Computed values

rigid-ion Morse (force field) gives orthorhombic ZnSi2O5 (Cmcm) (remark: doubtful: it relaxed to a cell whose proportions differ from the given one's by over 8%) a mean atomic volume of 10.0 A^3/atom.
DFT-HSE06 gives the (001) facet of tolovkite (IrSbS) (film thickness 9.0 Å) a calculated direct gap Eg,dir of 0.952 eV.
DFT-HSE06 predicts that the neutral V_Mn defect (site 2 of 2) in triclinic MgMn2P2O8F2 (P1) (simulation box of 30 atoms) has a calculated maximum bandgap in the neighbourhood of the Fermi energy of 1.338 eV, a calculated electronic gap between occupied and empty levels of 1.338 eV, a net μ_spin per cell of 9 μB and a max. atomic spin moment ms of 2.803 μB.
r2SCAN+rVV10 predicts that an isolated sheet of monoclinic WSnS4 (Cm) (2-layer) has a cleaving energy of 0.33 J m-2.
DFT-r2SCAN gives monoclinic SrCa4O5(010) (C2/m) (film thickness 3.4 Å) an electron affinity χ of 1.10 eV.
OFR2 gives orthorhombic Ti2Ni (Cmcm) an electronic density of states near the Fermi level (within about 0.4 eV) of 1.033 states/eV per atom.
DFT-HSE06 gives Fe13Ir3 (P4/mmm) an E_form of -0.22 eV per atom.
DFT-r2SCAN predicts that triclinic Sc2CuS2Te2O14 (P-1) has a magnetic moment of 0.05 μB per atom.
vdW-DF predicts that the Ti_V defect (site 1 of 3) in monoclinic V3GaO8 (Cm) (x_Ti = 11.1%) has a net μ_spin per cell of 5 μB and a max. atomic spin moment ms of 0.960 μB.
r2SCAN+D3(BJ) predicts that the neutral V_Cl defect in orthorhombic TiClI2 (Cmcm) (simulation box of 32 atoms) has a max. atomic spin moment ms of 1.037 μB.
rVV10 gives monoclinic NbTeSe (Cm) an electronic density of states near the Fermi level (within about 0.4 eV) of 0.798 states/eV per atom and a ΔE_mix vs. R3m NbSe2 and R3m NbTe2 of 7.139 meV atom⁻¹.
DFT-HSE06 gives trigonal Pb2SnSTe2(11-20) (P3m1) (film thickness 8.8 Å) an E_vac − E_VBM of 4.87 eV.
DFT-r2SCAN gives MgInGaO4 (Imma) a cell length a of 6.030 angstrom, a b-axis length of 6.149 angstrom and a lattice parameter c of 8.552 angstrom.
DFT-HSE06 gives tetragonal AgFeRh4AlGa (I-4m2) (remark: doubtful: it includes the strain energy of another functional's geometry) an E_form of -0.66 eV per atom.
DFT-HSE06 gives orthorhombic TlI3(001) (Pnma) (film thickness 9.6 Å) an electron affinity χ of 4.05 eV.
DFT-r2SCAN predicts that the Nb_V defect in trigonal BaMgAg2V2O8 (P-3) (1 in every 6 substituted) has a cell length a of 5.540 angstrom, a lattice parameter c of 7.231 angstrom, a doped-site bond distance d_avg, averaged over the 4 nearest neighbours of 1.850 angstrom and a change in average atomic volume of 1.351 %.
DFT-r2SCAN predicts that the Au_In defect in rh-In2O3 (x_Au = 3.57%) (remark: doubtful) has a calculated maximum bandgap in the neighbourhood of the Fermi energy of 0.991 eV. In experiments on undoped In2O3 (corundum (α), R-3c), the optical gap is 3.7 eV.
HSEsol predicts that rhombohedral Pb2Cd2SnSe5(010) (R-3m) (film thickness 8.4 Å) has an E_vac − E_VBM of 5.11 eV.
WC predicts that a film with its surfaces parallel to the (100) planes of Au5Cu (~10 Å thick, outermost Au replaced by Li) has a calculated band gap of 0.00 eV.
DFT-PBEsol gives cubic Pt3In8Ga (Pm-3m) a frequency of the lowest Γ-point optical mode (negative values denote imaginary frequencies) of 59.45 1/cm.
DFT-r2SCAN gives monoclinic Au4Mg2SiGeS6Se2 (Cm) a mean atomic volume of 22.7 A^3/atom.
DFT (LDA) predicts that Rh substituting for Al in delafossite AgAlO2 (R-3m) (1 in 13) (remark: doubtful: it includes the strain energy of another functional's geometry) has a substitution energy of 5.91 eV.
vdW-DF predicts that SrCaMnSe3 (Cmcm) (remark: not the ground state) has a max. atomic spin moment ms of 4.251 μB.
PBEsol+DMFT predicts that a film with its surfaces parallel to the (10-11) planes of IrRh2In4 (thickness ≈ 8 Å, indices referred to the ordered cell, Al substituted for the outermost In) has a highest long-lived on-site d-electron moment in the paramagnetic (PM) phase of 0.101 μB, a largest equal-time local magnetic moment of any d shell of 1.127 μB and a ratio of the quasiparticle effective mass to the band mass of 1.084.
DFT-PBEsol predicts that orthorhombic TaMoSi(010) (Ima2) (film thickness 12.0 Å) has an E_surf of 3.16 J m-2.
DFT-PBEsol gives the Ag_Nb defect in fergusonite LaNbO4 (C2/c) (1 in every 4 substituted) a calculated maximum bandgap in the neighbourhood of the Fermi energy of 2.344 eV and a calculated electronic gap between occupied and empty levels of 0.823 eV. When undoped LaNbO4 (monoclinic fergusonite, C2/c) is measured, the band gap is 4.35 eV (powder, UV-vis diffuse reflectance).
rVV10 predicts that an isolated sheet of orange HgI2 (I4_1/amd) (1L nanosheet) has a CBM effective mass of 0.40 mₑ.
EV93 predicts that the Br_S defect (site 5 of 7) in trigonal Zr2Sn2S7Se (P3m1) (x_Br = 3.57%) (remark: doubtful) has a net μ_spin per cell of 0.473 μB and a max. atomic spin moment ms of 0.099 μB.
DFT-HSE06 gives the neutral V_Ga defect in tetragonal In3Ga2As3Sb2 (I-4m2) (30-atom supercell, elemental reference states) (remark: doubtful: it includes the strain energy of another functional's geometry) a formation energy E_f of 3.35 eV.
DFT-HSE06 predicts that monoclinic PdTe5(100) (P2/m) (film thickness 15.3 Å) has a work function of 4.90 eV.
DFT-PBEsol gives cubic ThIrBi(110) (F-43m) (film thickness 4.8 Å) an E_vac − E_VBM of 3.43 eV.
DFT-PBEsol gives F substituting for O (6-fold site) in RbSr2BiO5 (Immm) (1 in 20) a substitution energy of -0.68 eV.